Calculated properties

Within HSE06 hybrid DFT, Y4ScAl5 [P4/mmm] is found to have a volume of 22.4 Å³ per atom.
Within DFT (PBEsol), rhombohedral Hg7S2Te5 [R3m, #160] is found to have a bulk modulus of 45 GPa.
Within HSE06 hybrid DFT, tetragonal Ti-Zr-Al compound TiZr2Al [I4/mmm, #139] (lattice parameters set to ScZr2Al values) is found to have a density of states within about 0.2 eV of the Fermi level of 0.672 states/eV per atom and a mean Fermi velocity of 3.729 10⁵ m/s.
Within GFN1-xTB (tight binding), 2H-WSe2 [P6_3/mmc, #194] (ε_[0001] = -2%, uniaxial) is found to have an energy relative to the unstrained cell of 2.029 meV/atom and a uniaxial stress, positive in tension of -1.852 GPa.
tetragonal calcium copper silver silicide CaCuAgSi2 [I-4m2, #119] was studied in AM05 (remark: doubtful: it includes the strain energy of another functional's geometry), where its formation energy equals -0.36 eV per atom.
Within r2SCAN meta-GGA, hexagonal rubidium sodium hydride RbNa5H6 [P-62m, #189] is found to have a highest zone-centre vibration of the computed cell of 1003 cm⁻¹.
Within r²SCAN+D3(BJ), hexagonal strontium silver arsenide SrAgAs [P-6m2, #187] is found to have a volume of 24.8 Å³ per atom. Experimentally, SrAgAs (P63/mmc) has a volume of 24.55 Å³/atom (diffraction).
monoclinic BiSbV2O8 [P2, #3] (+1.5% (100) biaxial strain) was studied in r2SCAN meta-GGA, where its energy relative to the unstrained cell equals 1.353 meV/atom and its mean in-plane stress, positive in tension equals 0.862 GPa.
Within DFT-LDA, tetragonal Sc-Ru-Al compound Sc3Ru2Al [P4/mmm, #123] is found to have a density of states within about 0.2 eV of the Fermi level of 0.517 states/eV per atom.
Within DFT (PBEsol), tetragonal Ru-Pt compound Ru2Pt [I4/mmm, #139] is found to have a resistivity from phonons at 300 K (in the basal plane) of 6.454 μΩ cm, a resistivity from phonons at 300 K (along c) of 12.63 μΩ cm, an electron-phonon coupling constant λ of 0.396 and an electrons' mean free path at 300 K of 7.753 nm.
Within DFT (PBEsol), monoclinic rhodium platinum copper telluride RhPtCu2Te8 [C2/m, #12] is found to have a volume of 23.7 Å³ per atom.
monoclinic lead titanium oxide PbTiO3 [P2_1/m, #11] was studied in r2SCAN meta-GGA, where its lowest optical phonon at the zone centre (negative if imaginary) equals 44.91 cm⁻¹, its mean electronic relative permittivity equals 5.016 and its long-wavelength refractive index (mean over directions) equals 2.240. Experiment gives PbTiO3 (P4mm) an electronic permittivity of 7 (300 K) and a refractive index of 2.668 (ceramic, at 633 nm, 300 K, ellipsometry).
tetragonal CuAl3As2Te2 [P-4m2, #115] (lattice parameters set to CuGa3As2Te2 values) was studied in DFT (PBEsol) (remark: without LO-TO splitting), where its highest zone-center phonon equals 370 cm⁻¹.
monoclinic Hf-Nb-Mo compound HfNbMo2 [Pm, #6] was studied in HSE06 hybrid DFT, where its computed band gap equals 0.00 eV.
Within DFT (PBEsol), Ta2NbWRu2 [Cmmm] (+3% uniaxial strain along [001], other dimensions held) is found to have a lowest optical phonon at the zone centre (negative if imaginary) of 95.56 cm⁻¹.
Within MEAM (force field), cubic Ag [Fm-3m, #225] is found to have a volume of 16.9 Å³ per atom. In the lab, it shows a volume of 17.05 Å³/atom (293 K, diffraction).
Within DFT-LDA, rhombohedral indium aluminum oxide InAlO3 [R-3, #148] is found to have a volume of 10.3 Å³ per atom.
Within mBEEF, hexagonal Sc-Zr compound ScZr3 [P-6m2, #187] is found to have a computed band gap of 0.00 eV.
MgSe2 [C2/m] was studied in DFT (PBEsol), where its volume equals 24.2 Å³ per atom.
K2SnZn2Te4 [C2/m] was studied in HSE06 hybrid DFT, where its density equals 4.637 g/cm³, its mean distance to the nearest neighbour equals 2.924 Å, its lattice constant a equals 16.80 Å, its lattice constant b equals 4.458 Å, its lattice constant c equals 8.534 Å and its β of the conventional cell equals 110.1 °.
cubic manganese iron germanide Mn2FeGe [F-43m, #216] was studied in HSE06 hybrid DFT (remark: doubtful), where its elastic constant C11 equals -24.71 GPa, its elastic constant C12 equals 86.12 GPa and its elastic constant C44 equals -68.44 GPa.
Within DFT-LDA, tetragonal hafnium titanium tungsten nitride HfTiWN3 [I4mm, #107] (remark: doubtful) is found to have a density of states within about 0.2 eV of the Fermi level of 0.321 states/eV per atom.
Within DFT (PBEsol), Hg2Zn2Se3S [C2] is found to have a transverse speed of sound in a polycrystal of 1.768 km/s and an elastic Debye temperature of 203.7 K.
Within HSE06 hybrid DFT, cubic Ti-W-Ni compound Ti2WNi [Fm-3m, #225] is found to have an elastic constant C44 of 80.06 GPa, a Poisson's ratio (Hill average) of 0.296, a longitudinal speed of sound in a polycrystal of 5.617 km/s, a transverse speed of sound in a polycrystal of 3.024 km/s and an elastic Debye temperature of 412.5 K.
Within r2SCAN meta-GGA, orthorhombic ordered Sc0.25Ga0.25Al0.5N [Cmmm, #65] (uniaxial [100] strain of +1.5%, laterally clamped) is found to have an energy relative to the unstrained cell of 3.222 meV/atom and a uniaxial stress, positive in tension of 7.212 GPa.
cubic Rh-Pd-Cu-Al compound RhPdCuAl [F-43m, #216] (+3% biaxial strain in (111), no Poisson relaxation) was studied in PET-OMAD-S (machine-learned potential), where its energy relative to the unstrained cell equals 28.46 meV/atom and its mean in-plane stress, positive in tension equals 10.81 GPa.
Within PET-MAD-S 1.6 (machine-learned potential), cubic Mo-Zn compound MoZn6 [Fm-3m, #225] is found to have a volume of 15.8 Å³ per atom.
NiCuBi2 [P-3m1] was studied in r2SCAN meta-GGA (remark: without LO-TO splitting), where its highest zone-center phonon equals 191 cm⁻¹.
Li4CuPBrCl [Imm2] was studied in optPBE-vdW, where its formation energy equals -1.11 eV per atom.
Within rVV10, orthorhombic gold rhodium fluoride AuRhF4 [Cmmm, #65] is found to have a formation energy of -1.16 eV per atom.
tetragonal hafnium tungsten vanadium carbide HfW2VC4 [I4/mmm, #139] was studied in r2SCAN meta-GGA, where its computed band gap equals 0.00 eV.
Within HSE06+D3, γ-InSe is found to have a lattice constant a of 4.026 Å, a lattice constant c of 25.71 Å, a density of 5.352 g/cm³, a mean distance to the nearest neighbour of 2.639 Å, a shortest distance from In to its first shell of neighbours of 2.639 Å and a longest distance from In to its first shell of neighbours of 2.788 Å. Experimentally, InSe (R3m) has a = 4, c = 24.946 Å (γ-3R, single crystal) and a density of 5.59 g/cm³ (rhombohedral).